Computed values

| formula | space group | system | method | remark | result | experiment |
|---|---|---|---|---|---|---|
| Ti24Al8C16O | P-6m2 | no spin | r2SCAN | - | volumetric mass density 4.28 g cm⁻³; atomisation energy per atom 6.37 eV atom⁻¹; total density of states (TDOS) at EF 0.315 per eV per atom | - |
| CaCuGa | C2/m | - | r2SCAN | - | formation enthalpy -0.37 eV atom⁻¹ | - |
| BiCuS | P1 | (011) facet | r2SCAN | - | surface formation energy 0.32 J m⁻² | - |
| bcc vanadium metal | - | (211) facet | r2SCAN | - | surface formation energy 2.97 J m⁻² | V (bcc, Im-3m): mean surface energy 2.5 J/m² |
| AlRuO4 | P21/c | interstitial As | r2SCAN | with one Al atom pushed out of its site | change in cell volume induced by one extra arsenic atom 12.2 Å3 | - |
| Ni5(PO4)4 | P-1 | - | r2SCAN | - | formation enthalpy -1.82 eV atom⁻¹ | - |
| thorium tetraboride (ThB4) | P4/mbm | (221) facet | r2SCAN | - | work function 3.35 eV | - |
| Y4In2O | P21/m | - | r2SCAN | - | volumetric mass density 5.39 g cm⁻³; ΔE vs. competing phases 40 meV atom⁻¹; atomisation energy per atom 4.75 eV atom⁻¹; total density of states (TDOS) at EF 0.33 per eV per atom | - |
| Cd(C4H3O2N2)Cl·H2O | P21/c | - | HSE06 | - | calculated E_gap 5.35 eV | - |
| Sb2TeCl | R-3m | - | r²SCAN+rVV10 | - | magnetization M 0.00 μ_B/atom | - |
| Th5Cu6 | Cmmm | (131) facet | r2SCAN | - | surface formation energy 1.23 J m⁻² | - |
| La16MnPd31B32C16 | I-42m | no spin | r2SCAN | - | formation enthalpy -0.57 eV atom⁻¹ | - |
| tetragonal TBCCO-2201 | - | - | r2SCAN | - | cell volume per atom 16.0 Å^3/atom | Tl2Ba2CuO6 (Cmce): volume 15.87 Å³/atom (diffraction) |
| HgGeS | Pmmn | (010) facet | r²SCAN+rVV10 | perhaps lowered by a distortion | surface formation energy 0.29 J m⁻² | - |
| Ho4CdS2 | Cmcm | - | r2SCAN | 4f moments left out | magnetization M 0.00 μ_B/atom | - |
| La6Sn3O2 | C2/m | - | r2SCAN | - | largest atomic magnetic moment 0.04 μ_B; magnetization 0.04 T; magnitude of the spin polarisation of the Fermi-level density of states 14 % | - |
| Ag2HgGeSeS3 | P1 | - | r²SCAN+rVV10 | - | bulk modulus B0 45 GPa | - |
| LaSeS | P21/c | - | DD-r²SCANH with spin-orbit coupling | - | offset of the lowest direct gap above the band gap computed with DD-r²SCANH 1.25 eV | - |
| MgBe2Te3 | Cc | - | HSE06 | - | calculated E_gap 2.75 eV | - |
| Ti2NiSi2 | P4/mbm | - | r2SCAN | - | volumetric mass density 5.09 g cm⁻³; ΔE vs. competing phases 75 meV atom⁻¹; atomisation energy per atom 5.43 eV atom⁻¹; total density of states (TDOS) at EF 0.51 per eV per atom | - |
| CuGeAsSe | Pca21 | - | HSE06 | - | calculated E_gap 0.69 eV | - |
| chalcopyrite zinc germanium diphosphide | I-42d | - | r2SCAN | - | magnetization M 0.00 μ_B/atom | - |
| MnCo5Al4 | P4/mmm | (105) facet | r2SCAN | - | work function 4.60 eV | - |
| SrPt4P6 | C2/c | - | r²SCAN+rVV10 | - | magnetization M 0.00 μ_B/atom | - |
| spinel silver orthomolybdate | - | (100) facet | band alignment in G0W0 (on r²SCAN's bands) | - | G₀W₀ ionization energy (IE) of the lowest-energy facet 7.15 eV; electron affinity χ of the lowest-energy surface from G_0W_0 3.64 eV | - |
| 4H-stannic sulfide | - | Rh replacing Sn | r²SCAN+rVV10, against HSE06's band edges | - | donor transition level below the conduction band minimum 1.58 eV; acceptor ionization energy 0.81 eV; depth of the defect's deepest level from the nearer band edge 0.81 eV; photon energy ħω_max at the maximum of the defect emission band 1.05 eV; classical capture barrier 0.95 eV | - |
| TaW4Mo4 | I4/mmm | - | r2SCAN | −2.22 eV on another face | r²SCAN ΔE_ads(O) -2.50 eV | - |
| ThMg4Al2 | P42/mnm | - | r2SCAN | - | volumetric mass density 4.00 g cm⁻³; atomisation energy per atom 2.96 eV atom⁻¹; total density of states (TDOS) at EF 0.367 per eV per atom | - |
| yttrium molybdate (Y2Mo3O12) | Pba2 | - | r2SCAN | - | surface oxygen vacancy formation energy 4.35 eV | - |
| EuNi4As2 | P42/mnm | - | r²SCAN+rVV10 | - | shear modulus G 66 GPa; Young's modulus E 171 GPa | - |
| neptunium diarsenide (NpAs2) | P4/nmm | - | r²SCAN+rVV10 | - | magnetization M 0.00 μ_B/atom | - |
| Ra2CuScO4 | P4/mmm | - | r2SCAN | - | cell volume per atom 17.6 Å^3/atom | - |